First-principles data

formula & space group & system & experimental value & method & remark & B$_{0}$ [GPa] \\
\hline
hexagonal MgZrTe$_{2}$ & #194 & - & - & DFT (r2SCAN) & - & 69 \\
rhombohedral Al$_{7}$P$_{4}$Sb$_{3}$ & #160 & - & - & MACE-MPA-0 (machine-learned potential) & - & 73 \\
Pb3Ge2Sn & I-4m2 & - & - & DFT (PBEsol) & - & 40 \\
orthorhombic La$_{4}$Au$_{3}$Pb & #25 & constrained to the La$_{4}$Au$_{3}$Ge lattice & - & DFT (r2SCAN) & - & 79 \\
fergusonite lutetium niobate & #15 & constrained to the DyNbO$_{4}$ lattice & - & DFT (r2SCAN) & - & 133 \\
cubic TiCu$_{3}$ & #221 & constrained to the TiPd$_{3}$ lattice & - & MACE-MPA-0 (machine-learned potential) & - & 60 \\
cubic CuInSn & #216 & - & - & DFT (LDA) & - & 78 \\
tetragonal NbPd$_{2}$Al & #123 & - & - & DFT (PBEsol) & - & 195 \\
AlB2-type tungsten diboride & - & - & WB2 (P63/mmc): bulk modulus = 349 GPa (powder, ultrasonic) & DFT (PBEsol) & - & 342 \\
ScCuAl4Ge2 & R-3m & - & - & PET-OMat-S (machine-learned potential) & - & 82 \\
tetragonal WMo$_{2}$Ni & #123 & - & - & DFT (r2SCAN) & - & 264 \\
tetragonal MnRh$_{5}$Ag$_{2}$ & #139 & - & - & DFT (PBEsol) & not the ground state & 207 \\
V2TiZr2N5 & R3m & - & - & MACE-MPA-0 (machine-learned potential) & - & 231 \\
orthorhombic Ag$_{2}$CuAsSe$_{4}$ & #39 & - & - & PET-MAD-S 1.6 (machine-learned potential) & - & 46 \\
orthorhombic MgCdHgS$_{3}$ & #20 & - & - & DFT (r2SCAN) & - & 60 \\
orthorhombic Al$_{7}$N$_{3}$As$_{3}$Sb & #44 & - & - & PET-OMAD-S (machine-learned potential) & - & 103 \\